Simulation summary

| Formula | Space group | System | Theory | Remark | Result | experiment |
|---|---|---|---|---|---|---|
| Sr(N3)2 | P2_1/m, No. 11 | - | r2SCAN+rVV10 | - | incompressibility 50 GPa | Sr(N3)2 (Fddd): bulk modulus 49.1 GPa |
| Ag2Ga2Se3S | C2, No. 5 | substitutional palladium on the gallium site | the study of a defect (r2SCAN, along one configuration coordinate) | - | defect emission linewidth (FWHM) at room temperature 0.30 eV; Huang-Rhys factor of the defect 21.8 | - |
| chalcopyrite BeGeP2 | - | - | DFT (r2SCAN) | - | formation energy -0.34 eV per atom | - |
| LaZr5N4 | C2/m, No. 12 | - | DFT (r2SCAN) | - | incompressibility 165 GPa | - |
| InGa2As3 | Cc, No. 9 | - | r2SCAN+rVV10 | - | ρ_calc 5.46 g/cm³; formation energy with respect to competing phases 11 meV/atom; energy of cohesion 3.38 eV per atom | - |
| YCuSb2 | P4/nmm | - | DFT (r2SCAN) | - | formation energy -0.70 eV per atom | - |
| Mg2Ni3Si | R-3m | - | DFT (r2SCAN) | - | crystal elongation from the Wulff construction 1.02; ECS flatness 1; fraction of the Wulff shape covered by the predominant {hkl} family 28 %; area-weighted mean surface energy from the Wulff construction 1.91 J m⁻²; formation energy of a 5 nm nanoparticle -0.254 eV per atom; equilibrium crystal shape (ECS) sphericity Ψ 0.98 | - |
| BiRhS | P2_13, No. 198 | - | r2SCAN+rVV10 | - | volume 19.4 Å³/atom | - |
| (101) Ti2V3C4 surface | C2/m, No. 12 | - | DFT (r2SCAN) | - | surface energy per unit area 2.13 J m⁻² | - |
| (001) Sn3WO6 surface | C2/c, No. 15 | - | DFT (r2SCAN) | - | surface energy per unit area 0.14 J m⁻² | - |
| (21-31) Ca3Au5 surface | P-62m, No. 189 | - | DFT (r2SCAN) | - | surface energy per unit area 0.82 J m⁻² | - |
| (112) Bi16O25 surface | I-42m, No. 121 | - | DFT (r2SCAN) | perhaps lowered by a distortion | surface energy per unit area 0.34 J m⁻² | - |